How well do first-principles methods describe CaGe(PO4)2 (C2/c)?

### Volume
| source | value | notes |
|---|---|---|
| experiment | 11.48 Å³/atom | 293 K, diffraction |
| PBEsol | 11.56 Å³/atom | calculated |
| r²SCAN+rVV10 | 11.36 Å³/atom | calculated |
| PBE0 | 11.67 Å³/atom | calculated |
| r²SCAN-L | 11.55 Å³/atom | calculated |
| MACE-MPA-0+D3(BJ) (machine-learned potential) | 11.71 Å³/atom | calculated |
| r2SCAN | 11.54 Å³/atom | calculated |